First-principles data

When tetragonal C2RuU2 (space group I4/mmm, no. 139) (non-spin-polarized) is calculated with r2SCAN, the crystallographic density Dx is 13.65 g cm⁻³, the cohesive energy Ec is 6.77 eV/atom and the N(EF) is 1.521 per eV per atom. When BMe2(SMe), 200 °C is calculated with B3LYP-D3(BJ) saddle energies with OrbMol vibrations in transition-state theory and a hole-coating simulation, the log10 of the saturation exposure for the hole, in Pa·s is 7.21. When the (0001) surface of PbBiReO7 (space group P-3) is calculated with band alignment in G0W0 (on r²SCAN's bands), the ionization energy (G0W0) is 8.94 eV and the EA (G0W0, most stable surface) is 5.35 eV. When monoclinic BrLaN (space group C2/m, no. 12) is calculated with r²SCAN+D4, the heat of formation is -1.82 eV/atom. We ran r2SCAN on orthorhombic AsPd9Tc (space group Pmmm, no. 47) and found that its largest atomic magnetic moment is 2.03 μB, its μ0M is 0.00 T, its unsigned degree of spin polarisation at EF is 0.0 % and its energy gain of the FM state over the most stable alternative spin configuration is -29 meV per magnetic atom. When hexagonal AcB2Ir2 (space group P6222, no. 180) is calculated with PBE, the heat of formation is -0.63 eV/atom. We ran r2SCAN on a trigonal F2SSr2(01-11) slab (space group P-3m1, no. 164) and found that its ionization energy is 4.79 eV. We ran r2SCAN on K2Zn3S4 (space group P-4m2) and found that its heat of formation is -1.03 eV/atom. We ran HSE06 on Au3I2Cl (space group Cmme) and found that its calculated Eg (direct) is 2.27 eV. When the point defect v_Cd[0] in tetragonal CdLi2S4Si (space group I-42m, no. 121) (Cd-rich growth conditions) is calculated with r²SCAN+rVV10, the formation energy E_f is 4.01 eV. We ran r²SCAN+rVV10 on ZnAl2O4 spinel (space group Fd-3m) and found that its heat of formation is -2.95 eV/atom. As measured, ZnAl2O4 (Fd-3m) has a formation enthalpy of -2071 kJ/mol (298 K). When orthorhombic AlB3Fe3Zn (space group Cmcm, no. 63) is calculated with r2SCAN, the crystallographic density Dx is 6.48 g cm⁻³, the cohesive energy Ec is 4.95 eV/atom and the N(EF) is 0.176 per eV per atom. We ran the study of a defect (r²SCAN+rVV10, against HSE06's band edges) on interstitial H in TaV2SbO10 (space group P21/c) and found that its H⁺ interstitial formation energy at the top of the valence band (chemical potential from H2 gas) is -2.92 eV. We ran r²SCAN+rVV10 on orthorhombic Cl3TlZn (space group Pnma, no. 62) and found that its cell volume per atom is 24.1 A^3/atom. When a cubic Ag2AlSc(100) slab (space group Fm-3m, no. 225) is calculated with r²SCAN+rVV10, the surface energy per unit area is 1.65 J/m^2. When GaN: GaN with 1 F, 1 N and 1 Si added, and 1 Ga removed, structure fcb286 is calculated with our DFT code (PBEsol), the E_rel (start = 0) is 0.01 eV. We ran VASP (PBE) on the NV⁻ center in 3C-SiC with Ge at the cap site under (−1, −1, +0.5)% strain and found that its fine-structure parameter D is 1811 MHz, its isotropic hyperfine coupling of ¹³C at C1 is 45.3 MHz and its anisotropic hyperfine constant b of ¹³C at C1 is 22.7 MHz. We ran r2SCAN on perovskite-type BNdRh3 (remark: 4f moments left out; the magnetic order is undecided) and found that its largest atomic magnetic moment is 0.22 μB, its μ0M is 0.10 T, its unsigned degree of spin polarisation at EF is 16 % and its energy gain of the FM state over the most stable alternative spin configuration is 3 meV per magnetic atom. Measurements on BNdRh3 (Pm-3m) find a saturation moment per atom of 0.46 μB (polycrystal, magnetization at 2 K in 120 kOe). When orthorhombic CuO2Pd (space group Pmmm, no. 47) is calculated with r2SCAN, the crystallographic density Dx is 7.19 g cm⁻³, the cohesive energy Ec is 4.08 eV/atom and the N(EF) is 0.28 per eV per atom. When CsGaS2-mC16 (space group C2/c, no. 15) is calculated with r²SCAN+rVV10, the cell volume per atom is 30.2 A^3/atom. Experiment gives it a volume of 30.83 Å³/atom (diffraction). When 10^20.3 cm⁻³ Nb-doped WSe2 from growth at 1100 °C and anion share 0.8 is calculated with HSE06 defect energies in mass action (remark: an upper limit), the common logarithm of the compensating charge per cubic centimetre is 12. When the −0.5%-strained surface terminated by HS–Si–Si(NH)–OCH3 dimers is calculated with VASP (PBE, half hole), the O 1s core-level shift is -0.16 eV and the Si 2p binding energy shift of the left atom is 0.49 eV. We ran r²SCAN+rVV10 on tetragonal In2S4Zn3 (space group P-4m2, no. 115) and found that its cell volume per atom is 21.6 A^3/atom. When CdCl2-type Br2Cd is calculated with HSE06, the calculated Eg (direct) is 4.21 eV. When it is measured, the band gap is 4.5 eV.